Calculated properties

formula	space group	case	functional	remark	result	experiment
Ag3AuO6	P1	-	DFT-r2SCAN	-	polycrystalline shear modulus in the Voigt-Reuss-Hill approximation 39.33 GPa; aggregate Young's modulus Y (VRH) 103.8 GPa; ν (Hill average) 0.319; aggregate compressional wave velocity VP 4.286 km s⁻¹; isotropic aggregate VS 2.211 km s⁻¹	-
Nb₂Ti₃Mo₄ intermetallic	P3̄m1, No. 164	-	AM05	-	density of states N(E) averaged over approximately EF ± 0.2 eV 1.084 states/eV per atom	-
La2LuScO6	P-6m2	-	SOGGA	-	E_f -3.22 eV atom⁻¹	-
Au₈Sn₃ intermetallic	C2/m, No. 12	-	DFT-PBEsol	-	E_f -0.07 eV atom⁻¹	-
lanthanum nickel phosphide La₂NiP	Pnma, No. 62	-	DFT-PBEsol	-	lowest q = 0 optical phonon frequency ν_opt (minus sign if imaginary) 53.56 cm^-1	-
ordered GaP₀.₅As₀.₅	Cm, No. 8	biaxially strained by +3% in the (010) plane	DFT (LDA)	-	atomic volume 21.9 Å^3/atom	-
Na2LiAg3C6	R32	-	DFT-HSE06	-	D_calc 3.033 g/cc; average nearest-neighbor distance 1.758 Å; unit-cell edge length a 7.308 Å	-
PdCo2Pt5Ni2	P2/m	-2% uniaxial strain along [100]	vdW-DF2	-	density of states N(E) averaged over approximately EF ± 0.2 eV 1.217 states/eV per atom; spin polarization around the Fermi energy -41.21 %; maximum spin magnetic moment on a single atom 1.799 μB	-
In₃Ga₄P₃Sb₄	R3m, No. 160	under 4 GPa pressure	DFT-r2SCAN	-	unit-cell edge length a 4.168 Å; c lattice constant 72.42 Å; D_calc 5.501 g/cc; average nearest-neighbor distance 2.510 Å; distance from gallium to the closest atom in its first coordination shell 2.329 Å; maximum first-shell Ga–neighbour separation r_max 2.609 Å	-
V2Mn3Co	R-3m	-	DFT-PBEsol	-	optical reflectance for 589 nm light 66.23 %; index of refraction n for 589 nm light 3.782; optical extinction coefficient at a wavelength of 589 nm 4.683; index of refraction n for 193 nm light 0.884; optical extinction coefficient at a wavelength of 193 nm 2.463	-
Cu₂SiTe₃	Imm2, No. 44	-	DFT-r2SCAN	-	calculated band gap Eg 0.00 eV	-
K₃SbO₄	P4̄3n, No. 218	lattice fixed to that of Ag₃SbO₄	vdW-DF-cx	-	calculated band gap Eg 3.27 eV	-
In₂Ga₂STe₃	P3m1, No. 156	-	rev-vdW-DF2	doubtful: the gap is so narrow that the bands may be crossed or inverted	calculated band gap Eg 0.14 eV	-
potassium tantalum niobium oxide K₂TaNbO₆	Cm, No. 8	+2% axial strain along [001] at fixed cross-section	DFT-HSE06	-	calculated direct band gap 4.081 eV	-
Cu2Cr3VS8	R-3m	-	r2SCAN+rVV10	-	E_f -0.99 eV atom⁻¹	-
silver dicyanamide	Cmcm, No. 63	+1% strain applied along the [001] axis	DFT-PBEsol	-	atomic volume 14.6 Å^3/atom	unstrained AgC2N3 (Pnma): volume 14.53 Å³/atom (diffraction)
CaAg2SnTe4	I-42m	-	PBEsol+D3	doubtful	hole effective mass (harmonic mean over directions) 0.254 m0	-
Ti₈Al₄CN₃	P3̄m1, No. 164	-3% strain applied along the [11̄00] axis	PET-MAD-S 1.6 (machine-learned potential)	-	elastic strain energy 10.34 meV per atom; stress along the uniaxial loading direction (positive for tension) -8.255 GPa	-
Pt2In	P63/mmc	-	OFR2	-	density of states N(E) averaged over approximately EF ± 0.2 eV 0.292 states/eV per atom	-
C22H32O4	P-1	-	rVV10	-	atomic volume 7.9 Å^3/atom	-
iron telluride Fe₅Te₄	I4/m, No. 87	-	MVS	-	calculated band gap Eg 0.00 eV	-
YCoZn₄ intermetallic	F4̄3m, No. 216	under 7.5 GPa pressure	DFT-PBEsol	-	hole effective mass (harmonic mean over directions) 0.196 m0	-
zirconium aluminum gallium nitride Zr₁₂Al₅GaN₆	P6̄2m, No. 189	-	DFT-r2SCAN	-	atomic volume 16.4 Å^3/atom	-
In₇GaAs₄Bi₄	Pm, No. 6	-	DFT-r2SCAN	-	average of the 4 shortest interatomic distances from the Bi site 2.859 Å	-